Calculated properties

Compound & Symmetry & Case & Theory & Remark & Result & measured \\
\hline
SiO2 (silica) & Ama2, no. 40 & -1% isotropic strain within the (100) plane & DFT (LDA) & - & theoretical min. direct gap 6.431 eV & unstrained SiO2 (P42/mnm): optical gap 8.75 eV (single crystal, 290 K, optical absorption threshold) \\
NbV2MoSe6 & R3 & - & optB86b-vdW & - & total magnetic moment per atom 0.13 Bohr magnetons per atom & - \\
Ga3AlN2P2 & P3m1 & +1% biaxial strain in the (11-20) plane & DFT-PBEsol & - & DOS within ~0.2 eV of EF 0.092 states/eV per atom; energy relative to the unstrained structure 1.860 meV/atom; mean in-plane stress σ∥ (positive = tensile) 2.034 GPa & - \\
Sr2TiCoO6 & P4/mmm & +1.5% uniaxial strain along [001] & DFT-PBEsol & doubtful: the k-mesh, or the interpolation on it, may be too coarse & total magnetic moment per atom 0.17 Bohr magnetons per atom & - \\
In3GaTeSe3 & P3m1, no. 156 & - & PET-OMAD-S+D3(BJ) (machine-learned potential) & - & mean atomic volume 27.5 Å3/atom & - \\
SbGaSeTe2 & R3m & - & r²SCAN+D4 & doubtful: it includes the strain energy of another functional's geometry & formation energy per atom -0.22 eV/atom & - \\
HfZr2MoC2N2 & Cm, no. 8 & +0.75% isotropic strain within the (001) plane & DFT-r2SCAN & - & cell parameter a 12.56 Å; b lattice parameter 3.215 Å; lattice constant c 5.535 Å; mass per unit volume 8.466 g/cm³; mean nearest-neighbour distance 2.244 Å; smallest first-neighbour distance of carbon 2.212 Å & - \\
ScGaAl2N4 & P4mm, no. 99 & ε_[100] = -2%, uniaxial & DFT-PBE & without LO-TO splitting & ω_max(Γ) 723 cm^-1 & - \\
In2SSe2 & P3m1, no. 156 & under an applied pressure of 3 GPa & PBE+D3(BJ) & - & cell parameter a 3.863 Å; lattice constant c 8.813 Å; mass per unit volume 6.117 g/cm³; mean nearest-neighbour distance 2.640 Å; smallest first-neighbour distance of indium 2.533 Å; distance from indium to the furthest atom in its first coordination sphere 2.888 Å & - \\
SrSnTi2O6 & P4/mmm, no. 123 & - & vdW-DF-C09 & - & mean atomic volume 11.9 Å3/atom & - \\
AlBNSb & P3m1 & on the lattice of AlBNAs & r²SCAN+rVV10 & - & DOS within ~0.2 eV of EF 0.278 states/eV per atom & - \\
AuBi4 & Ccce & - & DFT-PBEsol & - & theoretical Eg 0.00 eV & - \\
CuIn2Al3O8 & Cm, no. 8 & -0.8% isotropic strain within the (001) plane & MACE-MPA-0 (machine-learned potential) & - & mean atomic volume 11.3 Å3/atom & - \\
rock-salt lanthanum phosphide & Fm-3m, no. 225 & - & DFT-r2SCAN & - & G_VRH 48.02 GPa; VRH-averaged elastic modulus E 119.1 GPa; C11 169.4 GPa; C12 30.02 GPa; C44 37.29 GPa; Hill-averaged Poisson ratio 0.240 & - \\
SnGeBi2Te5 & R3m, no. 160 & - & rev-vdW-DF2 & - & formation energy per atom -0.19 eV/atom & - \\
Ti2PtPdSi4 & Pm, no. 6 & ε_[010] = -1%, uniaxial & rev-vdW-DF2 & - & DOS within ~0.2 eV of EF 0.419 states/eV per atom & - \\
Mg3As2 (magnesium arsenide) & P-3m1, no. 164 & lattice fixed to that of Mg3Sb2 & DFT-PBEsol & - & C11 48.06 GPa; C12 14.65 GPa; C13 3.10 GPa; C33 45.70 GPa; C44 0.21 GPa & - \\
HfZrTiO6 & Imm2, no. 44 & - & DFT-PBEsol & doubtful & average electron effective mass 1.58 m_e & - \\
BaAl2ZrO6 & Imm2, no. 44 & - & DFT-PBE & doubtful: it includes the strain energy of another functional's geometry & formation energy per atom -2.89 eV/atom & - \\
HfSiCSn & P3m1, no. 156 & - & rev-vdW-DF2 & - & DOS within ~0.4 eV of EF 0.529 states/eV per atom & - \\
L12 HfRh3 & - & under an applied pressure of 8 GPa & DFT-r2SCAN & - & mean atomic volume 14.5 Å3/atom & HfRh3 (Pm-3m) at ambient pressure: volume 14.96 Å³/atom (diffraction) \\
AgNiAsCl & R3m, no. 160 & +0.75% isotropic strain within the (0001) plane & vdW-DF-cx & - & mean atomic volume 17.9 Å3/atom & - \\
SrMnPb2 & I4/mmm, no. 139 & - & DFT-PBE & not the ground state & cell parameter a 4.654 Å; lattice constant c 22.41 Å; mass per unit volume 7.621 g/cm³; mean nearest-neighbour distance 3.102 Å & - \\
HfZr2NbO8 & I-4, no. 82 & - & DFT-PBEsol & - & formation energy per atom -3.28 eV/atom & - \\